Sr4PtAu [P4/mmm] | DFT-HSE06 | heat of formation: -0.57 eV atom⁻¹
In3PAsSb [P3m1] | DFT-PBEsol (remark: without LO-TO splitting) | ω_max(Γ): 299 1/cm
eta-AuSn4 [Ccce], -3% uniaxial strain along [100] | DFT-HSE06 | V/N: 25.1 Å³ per atom [experimental value: unstrained AuSn4 (Aea2): volume = 24.84 Å³/atom (diffraction)]
W3MoC4 [Pmm2] | PET-OMat-S (machine-learned potential) | heat of formation: -0.19 eV atom⁻¹
TiTe2 [P63mc] | rVV10+SOC | near-Fermi-level density of states (DOS, window half-width ≈ 0.2 eV): 0.552 states/eV per atom
Au2Sn [P4/nmm] | DFT-PBEsol | calculated band gap Eg: 0.00 eV
Rb2BiSbO4 [C2] | MS0 | heat of formation: -1.51 eV atom⁻¹
YTiAg4 [Cmmm], at the lattice parameters of YScAg4 | SCAN | calculated band gap Eg: 0.00 eV
CsRbK2OI2 [I4mm] | DFT (LDA) | CBM effective mass: 0.31 m_e
LaZnGe2Si [I4mm] | MACE-MPA-0 (machine-learned potential) | V/N: 20.7 Å³ per atom
Be2Zn2STe3 [P-4m2] | MS0 | heat of formation: -0.52 eV atom⁻¹
InAl4PSb4 [I-4] | optB86b-vdW (remark: doubtful) | CBM effective mass: 0.09 m_e
MgCd3SeTe3 [P3m1], uniaxially strained by +1.5% along [11-20] | DFT-PBEsol | calculated direct band gap: 0.499 eV
In4Co4BiSb3 [P-43m], uniaxially strained by +2% along [110] | PET-OMat-S (machine-learned potential) (remark: without LO-TO splitting) | ω_max(Γ): 186 1/cm
Sc2Se2Te [R-3m] | rVV10 | direction-averaged hole mass mh (harmonic mean): 0.267 m_e | Voigt–Reuss–Hill shear modulus: 18.08 GPa | modulus of elasticity (Hill average): 46.27 GPa | stiffness matrix element C11: 86.85 GPa | stiffness matrix element C12: 24.91 GPa
Zn2SSe [P3m1] | DFT-PBEsol | V/N: 20.7 Å³ per atom
In2GaAl2As5 [I-4m2] | PET-MAD-S 1.6 (machine-learned potential) | heat of formation: -0.47 eV atom⁻¹
HfPtSi [F-43m] | DFT-PBEsol | calculated band gap Eg: 1.33 eV
Al2AsSb [P4/nmm] | DFT-PBEsol (remark: without LO-TO splitting) | ω_max(Γ): 271 1/cm
LiRhF4 [Cmmm], uniaxially strained by +1.2% along [010] | Hartree-Fock+SOC | calculated direct band gap: 16.00 eV
Sc2AsSe [Pmmn] | DFT-PBEsol (remark: without LO-TO splitting) | ω_max(Γ): 274 1/cm
Ti2SiSb3 [P-4m2] | DFT-r2SCAN | a-axis lattice constant: 3.799 Å | unit cell dimension c: 8.252 Å | ρ: 6.820 g cm⁻³ | mean nearest-neighbour distance: 2.801 Å
InAlSb2 [P3m1], under biaxial strain of -0.75% in the (0001) plane | evGW0@r2SCAN | calculated band gap Eg: 1.27 eV
PF5 [P63/mmc], under an applied pressure of 0.5 GPa | HSE06+D3 | relative change in volume ΔV/V0: -4.301 %